| formula | symmetry | system | functional | remark | result | experimental value |
|---|---|---|---|---|---|---|
| Ga2AlAs2P | Cm, no. 8 | - | PET-OMAD-S+D3(BJ) (machine-learned potential) | - | Voigt–Reuss–Hill shear modulus 39.19 GPa; Hill Young's modulus EH 100.3 GPa; ω_max(Γ) of the simulation cell 433.7 cm-1; alloy formation enthalpy from the Cmc21 parent compounds Ga2AlP3 and Ga2AlAs3 3.517 meV per atom; Poisson's ratio νH in the Hill approximation 0.279; empirically predicted hardness HV 5.917 GPa | - |
| Cs3RbNa2As2 | P3m1 | - | DFT (LDA) | doubtful: the gap is so narrow that the bands may be crossed or inverted | calculated smallest direct gap 0.170 eV | - |
| In3Al2P2Sb3 | R3m, no. 160 | (0001) in-plane biaxial strain of +3% | DFT (r2SCAN) | - | strain energy 18.47 meV per atom; direction-averaged in-plane stress σip (positive for tension) 3.249 GPa | - |
| B20 RuGe | P213 | +2% uniaxial strain along [111], other dimensions held | DFT (r2SCAN) | - | avg. NN distance rNN 2.458 Å; shortest center-to-vertex distance in the Ru coordination polyhedron 2.452 Å; longest center-to-vertex distance in the Ru coordination polyhedron 3.027 Å | - |
| CaPbF6 | Fm-3m | at 4 GPa | DFT (r2SCAN) | - | lattice parameter along the a axis 8.452 Å; crystal density 3.975 g/cc; avg. NN distance rNN 2.061 Å; shortest center-to-vertex distance in the F coordination polyhedron 2.044 Å; longest center-to-vertex distance in the F coordination polyhedron 2.182 Å; ΔV/V -5.804 % | CaPbF6 (Fm-3m) at ambient pressure: a = 8.476 Å (diffraction) |
| Zr2TiTe6 | C2/m, no. 12 | - | rVV10 | - | minimum optical phonon frequency ω_min at the Γ point (imaginary modes negative) 48.34 cm-1 | - |
| ε-InSe | P-6m2, no. 187 | shear strain of +3.38% between the [1-100] and [0001] directions | rVV10 | - | calculated energy gap 0.00 eV | unstrained InSe (P-6m2): band gap 1.31 eV (4 K, near-band-edge photoluminescence peak) |
| TiSiC2 | P-4m2 | - | PET-OMat-S (machine-learned potential) | - | Voigt–Reuss–Hill shear modulus 48.83 GPa; Hill Young's modulus EH 133.8 GPa; elastic tensor component C11 327.8 GPa; elastic tensor component C12 49.65 GPa; elastic tensor component C13 128.1 GPa; elastic tensor component C33 286.4 GPa | - |
| MgInGa4S8 | F-43m, no. 216 | -1% uniaxial deformation along [111] | DFT (r2SCAN) | - | minimum optical phonon frequency ω_min at the Γ point (imaginary modes negative) 69.34 cm-1 | - |
| LaScP2 | P4/mmm | - | hybrid DFT (HSE06) | - | minimum optical phonon frequency ω_min at the Γ point (imaginary modes negative) -31.91 cm-1 | - |
| SrIrZn2 | R3m | - | HSE12s | - | minimum optical phonon frequency ω_min at the Γ point (imaginary modes negative) 64.91 cm-1 | - |
| Mn2FeGa | F-43m | -2% biaxial strain in the (001) plane | HSE12 | - | calculated energy gap 0.00 eV | - |